First-principles data

| Crystal | Symmetry | System | Functional | Result | expt. |
|---|---|---|---|---|---|
| Y2Mg3Zn3 | R3m | - | r²SCAN | ρ 4.49 g/cm³; formation energy ΔE_cp relative to the most competing phases 16 meV/atom; atomization energy per atom 2.51 eV/atom; density of states at the Fermi energy 0.35 per eV per atom | - |
| YAl2Si2 | P-3m1 | - | r²SCAN | bulk resistivity at room temperature 15.0 micro-ohm cm | - |
| Ba3 Li1 Nb3 O21 Zr5 | #36 | - | r²SCAN | calculated band gap 3.46 eV | - |
| La1 Sb1 Te1 | #129 | - | r²SCAN+rVV10 | calculated band gap 0.00 eV | - |
| ordered Hf0.5Ti0.5N | #166 | - | r²SCAN | volume 10.6 Å³/atom | - |
| Ge2 Zr1 | #63 | - | phonons alone in r²SCAN, at 300 K | electron MFP at 300 K (r²SCAN, incl. SOC correction if any) 10.4 nm; resistivity due to electron-phonon scattering at 300 K 26.76 micro-ohm cm | resistivity 126 μΩ cm (298 K) |
| anhydrite III (CaSO4) | #180 | - | r²SCAN | ε_s 5.9 | CaSO4 (anhydrite, Cmcm): static permittivity 6.5 |
| O5 Sr2 Zn3 | #71 | - | r²SCAN | volume 12.9 Å³/atom | - |
| orthorhombic Cu8GeS6 | - | - | HSEsol | ΔE_f -0.34 eV/atom | formation enthalpy -433.2 kJ/mol (EMF with Cu4RbCl3I2 solid electrolyte) |
| Mo1 O5 Pb2 | #12 | - | r²SCAN+rVV10 | ΔE_f -1.81 eV/atom | formation enthalpy -1274 kJ/mol, or -1.651 eV/atom (298.15 K, solution calorimetry) |
| beta-Ti3Au | - | - | r²SCAN | solar absorptivity of a planar surface 36 %; light transmittance τ_v of a layer of thickness 10 nm under daylight illumination 25 %; −ε_1/ε_2 at 633 nm 0.72; reflectivity at 633 nm 71 %; average interband ε_2 from 800 to 2500 nm 53.8; average 700–1350 nm optical absorption per particle volume for a small spherical nanoparticle in water 2.8 μm² per μm³ | - |
| Ta3B2 | P4/mbm | - | r²SCAN+rVV10 | spectral bandwidth of optical hyperbolicity 0.00 eV; C* value in CIELAB colour space 2; L* value 77; redness (a*) 0.00; CIE b* 2; minimum plasma energy over polarizations 4.36 eV | - |
| N3 Rh1 Sr3 | #176 | - | r²SCAN | compression modulus 71 GPa | - |
| Co3 Ni1 | #194 | - | r²SCAN | spectral bandwidth of optical hyperbolicity 0.00 eV; C* value in CIELAB colour space 2; L* value 87; redness (a*) -1; CIE b* 2; minimum plasma energy over polarizations 6.29 eV | - |
| Ag1 Te5 | #63 | (100) surface | r²SCAN+rVV10 | WF 4.98 eV | - |
| Li2 O11 Ta4 | #167 | - | r²SCAN | elastic shear modulus 53 GPa; Young's modulus (Y) 143 GPa | - |